trigonal InAsO4 [P3121, no. 152] was studied in LDA, where its calculated direct band gap equals 2.355 eV.
orthorhombic Lu2CoZn4Pb4 [Pmm2, no. 25] was studied in SevenNet-l3i5 (machine-learned potential) (remark: without LO-TO splitting), where its top zone-centre optical mode equals 219 1/cm.
Within PBEsol, rocksalt ZrC (uniaxial strain ε = +1.5% along [001]) is found to have a calculated bandgap energy of 0.00 eV.
In experiments on PbSb2O6 (P-31m), the volume is 14.54 Å³/atom (diffraction). trigonal PbSb2O6 [P-31m, no. 162] was studied in rev-vdW-DF2, where its V/N equals 15.5 Å³ per atom.